[DFT-PBEsol] C15 Mo2Hf: volume = 17.5 Å³ per atom [measured: volume = 17.93 Å³/atom (diffraction)]
[DFT (LDA)] trigonal Ni2PbBr6 (P-31m): volume = 25.4 Å³ per atom